First-principles data

With B3PW91, we obtain for orthorhombic SnGeO4 (Cmmm, no. 65) (m/n superlattice, m = 1, n = 1) a calculated band gap Eg of 3.26 eV.
Calculations on monoclinic BaSrMg2O8 (barium strontium magnesium oxide) (C2, no. 5) (m/n superlattice, m = 1, n = 1) with PBEsol (remark: doubtful: two programs disagree under PBEsol) yield a calculated band gap Eg of 2.50 eV.
Calculations on rhombohedral CsRbBr2Cl4 (R-3m, no. 166) (m/n superlattice, m = 2, n = 2) with DD-RSH-CAM yield a calculated band gap Eg of 5.45 eV.
Calculations on tetragonal CaCdO2 (calcium cadmium oxide) (P4/mmm, no. 123) (m/n superlattice, m = 3, n = 3) with HSE06 yield a calculated band gap Eg of 2.16 eV. When Cd0.5Ca0.5O (alloy, Fm-3m) is measured, the optical gap is 2.83 eV.
Calculations on HP3-SiS2 with evGW0@r2SCAN yield a calculated band gap Eg of 4.81 eV.
Calculations on tetragonal SrCaMo2O8 (strontium calcium molybdenum oxide) (I-4, no. 82) (m/n superlattice, m = 1, n = 1) with HSE06 yield a calculated band gap Eg of 5.04 eV.
With r2SCAN, we obtain for tetragonal FrCsPtH2 (francium cesium platinum hydride) (I4mm, no. 107) (m/n superlattice, m = 3, n = 3) a calculated band gap Eg of 1.58 eV.
Calculations on TaNi (Pmma) with PBEsol yield a calculated band gap Eg of 0.00 eV.
Calculations on orthorhombic Y2SnGe (yttrium tin germanide) (Amm2, no. 38) (m/n superlattice, m = 3, n = 3) with HISS yield a calculated band gap Eg of 0.00 eV.
With LDA, we obtain for W a calculated band gap Eg of 0.00 eV. In the lab, it shows a band gap of 0 eV (a metal, no gap).
With PBEsol+DMFT, we obtain for orthorhombic Ti2ZnN (titanium zinc nitride) (Cmcm, no. 63) a calculated band gap Eg of 0.00 eV.
Calculations on AgInSeS (R-3m) (2 + 2 superlattice) with HSE06 (remark: doubtful) yield a calculated band gap Eg of 0.58 eV.
With r2SCAN, we obtain for tetragonal TiNbMoRu4Ag (P4mm, no. 99) (m/n superlattice, m = 2, n = 2) a calculated band gap Eg of 0.00 eV.
With MGGAC, we obtain for Zr4Co4NiPd (Pmmm) (1 + 1 superlattice) a calculated band gap Eg of 0.00 eV.
Calculations on BaPbTi2O6 (P4mm) (2 + 2 superlattice) with HSE06 yield a calculated band gap Eg of 2.98 eV.
Calculations on Sc3SiS2 (Immm) with revTPSS yield a calculated band gap Eg of 0.00 eV.
With PBEsol, we obtain for Ni4CuAu (P-3m1) (2 + 2 superlattice) a calculated band gap Eg of 0.00 eV.
With r2SCAN+D3(BJ), we obtain for trigonal HfTiS4 (hafnium titanium sulfide) (P-3m1, no. 164) (m/n superlattice, m = 3, n = 3) a calculated band gap Eg of 0.42 eV.
Calculations on hexagonal MoP (molybdenum phosphide) (P-6m2, no. 187) with SCAN yield a calculated band gap Eg of 0.00 eV. In the lab, MoP (P-6m2) shows a band gap of 0 eV (a metal, no gap).
With HSE06, we obtain for tetragonal intermetallic Y4CdPdAg2 (P4/nmm, no. 129) (m/n superlattice, m = 2, n = 2) a calculated band gap Eg of 0.00 eV.
Calculations on Ta2Mo2CoIrRh2 (Pmmm) (1 + 1 superlattice) with HSE12 yield a calculated band gap Eg of 0.00 eV.
With HSE12s, we obtain for a sheet of Sb2S2Te (2L, θ = 180°, S atop S) a calculated band gap Eg of 1.37 eV.
With PBEsol+D3, we obtain for monoclinic Na4SiGeO6 (Cm, no. 8) (m/n superlattice, m = 1, n = 1) a calculated band gap Eg of 3.42 eV.
With PBEsol, we obtain for monoclinic LaYZn2As2O2 (P21/m, no. 11) (m/n superlattice, m = 2, n = 2) a calculated band gap Eg of 0.71 eV.